crystal	space group	case	experiment	method	remark	result
Ge3Si3C2	R3m	Sb incorporated on the Si sublattice (next to 3 C and 1 Si), 1/12 substitution	-	LDA	doubtful: it includes the strain energy of another functional's geometry	substitution energy 1.22 eV
W2Se3S	Cm	sheet, 1 layer	-	HSE06@PBE	-	calculated lowest direct band-gap energy E_dir 2.174 eV
CdP2	Pna21	Sb substituting for P (site 2 of 2), 1 in 16	-	r²SCAN	-	unit cell dimension a 10.04 Å; b-axis length 5.478 Å; lattice parameter c 5.264 Å; ⟨d⟩ from the doped site to its 2 NNs 2.485 Å; lattice volume change on a per-atom basis 3.128 %
AlN	F-43m	-	AlN (P63mc): volume = 10.43 Å³/atom (diffraction)	PBEsol	-	V/N 10.5 Å^3/atom
Cd3SSeTe	Cm	-	-	PBE	without LO-TO splitting	ω_max(Γ) 249 1/cm
Cd3ZnS2Se2	P3m1	-	-	PBE	-	calculated maximum gap around the Fermi energy 0.678 eV; calculated E_gap (HOMO-LUMO) 0.678 eV
InGa3Al2N6	P3m1	Se incorporated on the N sublattice (site 5 of 6), 1/18 substitution	-	PBE	doubtful	total magnetization of the cell 0.124 Bohr magnetons; max. atomic spin moment m_s 0.008 Bohr magnetons
InGaNAs(11-20) surface	P3m1	7.5 Å thick film	-	optB86b-vdW	-	E_vac − E_CBM 4.64 eV
SnBr2	Pnma	-	band gap = 3.4 eV (powder, 300 K, diffuse reflectance)	HSE06@PBE	-	calculated maximum gap around the Fermi energy 3.086 eV; calculated E_gap (HOMO-LUMO) 3.086 eV
Ga5PAs2Sb2(11-20) surface	R3m	8.2 Å thick film	-	r²SCAN	-	ionization energy 5.06 eV
Cs2SnBr3Cl3	Fmm2	-	-	HSE06@PBE	-	calculated E_gap 2.78 eV
ceria (cerium dioxide)	Fm-3m	-	volume = 13.20 Å³/atom (diffraction)	PBE	-	V/N 13.6 Å^3/atom